Calculated properties

Task: estimate the DFT-PBEsol result for N₄ScTi₃ (space group #65) (remark: without LO-TO splitting).
Answer: highest zone-center phonon frequency 650 cm-1

Q: What does DFT (r2SCAN) give for Cu₃RuTi₄ (space group #99) (remark: without LO-TO splitting)?
A: The highest zone-center phonon frequency is 295 cm-1.

Task: estimate the HSE06+D3 result for cinnabar (HgS) (space group P3221) (+2.25% shear strain between [0001] and [1-100]) (remark: without LO-TO splitting).
Answer: highest zone-center phonon frequency 360 cm-1
Measurements on unstrained HgS (cinnabar, P3121) find a highest zone-centre phonon of 347.6 cm⁻¹ (powder, Raman spectroscopy).

Q: What does DFT-PBEsol give for MnPt₄Ti₂V (space group #65) (remark: doubtful; without LO-TO splitting)?
A: The highest zone-center phonon frequency is 283 cm-1.

Task: estimate the DFT-PBEsol result for CsFr₃H₄Pt₂ (space group #38) (remark: without LO-TO splitting).
Answer: highest zone-center phonon frequency 1976 cm-1

Q: What does PET-OMAD-S (machine-learned potential) give for AlAs₂Ga₅Sb₄ (space group #156) (cell parameters taken from Ga₅AlP₂Sb₄) (remark: without LO-TO splitting)?
A: The highest zone-center phonon frequency is 340 cm-1.

Q: What does r2SCAN+D3(BJ) give for GaIn₃S₂Se₂ (space group #8) (at p = 6 GPa) (remark: without LO-TO splitting)?
A: The highest zone-center phonon frequency is 311 cm-1.

Task: estimate the DFT (r2SCAN) result for AlGaSc₆Si₄ (space group #12) (-0.8% equibiaxial strain in (001)) (remark: without LO-TO splitting).
Answer: highest zone-center phonon frequency 398 cm-1

Q: What does SevenNet-l3i5 (machine-learned potential) give for C₂Mo₃N₃Ta₂ (space group #156) (remark: without LO-TO splitting)?
A: The highest zone-center phonon frequency is 670 cm-1.

Task: estimate the PET-OMAD-S (machine-learned potential) result for BiCa₂P₂SbSr₂Zn₂ (space group #8) (remark: without LO-TO splitting).
Answer: highest zone-center phonon frequency 278 cm-1

Task: estimate the DFT-PBEsol result for BiInO₂ (space group #194) (-1.2% equibiaxial strain in (11-20)) (remark: without LO-TO splitting).
Answer: highest zone-center phonon frequency 524 cm-1

Q: What does DFT (r2SCAN) give for BaI₆K₂Sr (space group #146) (-0.5% equibiaxial strain in (0001)) (remark: without LO-TO splitting)?
A: The highest zone-center phonon frequency is 119 cm-1.

Task: estimate the PET-MAD-S 1.6 (machine-learned potential) result for Cd₂HgMg₃Te₆ (space group #156) (remark: without LO-TO splitting).
Answer: highest zone-center phonon frequency 281 cm-1

Q: What does MACE-MPA-0 (machine-learned potential) give for MgTiZn₂ (space group #225) (remark: without LO-TO splitting)?
A: The highest zone-center phonon frequency is 272 cm-1.

Task: estimate the DFT (r2SCAN) result for B₂Ba₂CdO₆ (space group #12) (uniaxial strain ε = +2% along [010]) (remark: without LO-TO splitting).
Answer: highest zone-center phonon frequency 1225 cm-1

Task: estimate the r2SCAN+D3(BJ) result for HfS₆Ti₂ (space group #148) (cell parameters taken from HfZr₂S₆) (remark: doubtful: the cells may differ in a second way, such as a distortion that only some of them made, so their differences needn't come from the stated change; without LO-TO splitting).
Answer: highest zone-center phonon frequency 329 cm-1

Q: What does DFT-PBEsol give for Hf4RuAl (space group I422) (remark: without LO-TO splitting)?
A: The highest zone-center phonon frequency is 360 cm-1.

Q: What does PET-OMat-S (machine-learned potential) give for Ru₃Zn (space group #187) (+2% biaxial strain parallel to (10-10), zero out-of-plane strain) (remark: without LO-TO splitting)?
A: The highest zone-center phonon frequency is 262 cm-1.

Task: estimate the hybrid DFT (HSE06) result for BMg₂Pt₆ (space group #225) (remark: without LO-TO splitting).
Answer: highest zone-center phonon frequency 620 cm-1

Task: estimate the DFT (r2SCAN) result for FNa₃Te (space group #221) (-1.6% equibiaxial strain in (001)) (remark: without LO-TO splitting).
Answer: highest zone-center phonon frequency 275 cm-1

Task: estimate the hybrid DFT (HSE06) result for TaGe2 (space group Fddd) (remark: without LO-TO splitting).
Answer: highest zone-center phonon frequency 282 cm-1

Q: What does DFT-PBEsol give for N₃Ta₄Ti₂ (space group #8) (remark: without LO-TO splitting)?
A: The highest zone-center phonon frequency is 649 cm-1.

Task: estimate the DFT (r2SCAN) result for CrO₂S₃Sb₂ (space group #139) (remark: without LO-TO splitting).
Answer: highest zone-center phonon frequency 502 cm-1

Task: estimate the DFT-PBEsol result for B₂GaP₃ (space group #156) (at p = 16 GPa) (remark: without LO-TO splitting).
Answer: highest zone-center phonon frequency 810 cm-1